DFT-HSE06 predicts that trigonal ordered Mg0.5Zn0.5S (P3m1) ((0001) in-plane biaxial strain of +1.2%) has a calculated smallest direct gap of 3.593 eV.
DFT-PBEsol predicts that rhombohedral Ba2BiNbO6 (R-3) ((0001) in-plane biaxial strain of -1%) has a calculated band gap of 2.01 eV. When Ba2BiNbO6 (double perovskite, R-3) is measured, the band gap is 2.8 eV (film, 300 K, UV-vis-NIR absorption).
DFT (LDA) gives hexagonal Pt3Rh (P-6m2) a formation energy of 0.03 eV per atom.
DFT-HSE06 predicts that Ti6PtSn2 (P-62m) has a calculated band gap of 0.00 eV.
r2SCAN+D3(BJ)-ATM predicts that Ti2N2O (Fmmm) has a static dielectric constant of 28.3.
DFT-HSE06 predicts that D022 MoNi3 (I4/mmm) (remark: doubtful: it includes the strain energy of another functional's geometry) has a formation energy of 0.11 eV per atom.
DFT-r2SCAN gives tetragonal LaIrSi (P4/nmm) a formation energy of -1.03 eV per atom.
DFT-PBEsol predicts that cubic Ir4Mg3In5 (P-43m) has a lowest optical phonon at the zone centre (negative if imaginary) of 70.39 cm⁻¹.
SevenNet-0 (machine-learned potential) gives monoclinic NbTaC (P2_1/m) (remark: without LO-TO splitting) a highest zone-center phonon of 636 cm⁻¹.
RS-DDH predicts that cubic Li3VTe4 (P-43m) has a calculated smallest direct gap of 2.664 eV.
MACE-MPA-0 (machine-learned potential) gives Cd2PdCuP2 (P-6m2) a formation energy of 0.00 eV per atom.
DFT-PBEsol predicts that orthorhombic ordered YSc0.5Al0.5N2 (Pmmm) has an electron effective mass of 0.19 electron masses.
DFT (LDA) gives cubic LiYPdGe (F-43m) a formation energy of -0.81 eV per atom.
SCAN predicts that orthorhombic BaMgC4 (Cmmm) has an electron effective mass of 0.54 electron masses.
PBEsol+DMFT predicts that YMn2Zn (R3m) has a largest lasting moment of a d shell in the paramagnet of 0.493 μB, a largest instantaneous moment of a d shell of 2.117 μB and a mass enhancement of the quasiparticles of 1.434.
DFT-r2SCAN gives orthorhombic CaY2O4 (Cmcm) a formation energy of -3.62 eV per atom.
r2SCAN+D4 gives hexagonal aluminium diboride (P6/mmm) a volume of 8.4 Å³ per atom.
HISS gives trigonal Pd2In3 (P-3m1) (-2% uniaxial deformation along [11-20]) a calculated band gap of 0.00 eV.
DFT-r2SCAN predicts that orthorhombic LaCuGa (Imm2) (constrained to the LaPdGa lattice) has an electron-phonon coupling constant λ of 0.343 and an electrons' mean free path at 300 K of 5.684 nm.
DFT-PBEsol gives trigonal InGaNAs (P3m1) a volume of 18.8 Å³ per atom.
PET-OMat-S (machine-learned potential) predicts that orthorhombic Fe5Sn (Cmmm) (constrained to the Fe5Ge lattice) (remark: without LO-TO splitting) has a highest zone-center phonon of 366 cm⁻¹.
DFT-HSE06 gives orthorhombic MgPbAsP (I2_12_12_1) a calculated smallest direct gap of 0.759 eV.
r2SCANh gives tetragonal gadolinium orthovanadate (P4/nbm) a largest spin moment on one atom of 6.961 μB.
PET-OMAD-S (machine-learned potential) gives orthorhombic Pb2HgSnS4 (Pmm2) a volume of 23.7 Å³ per atom.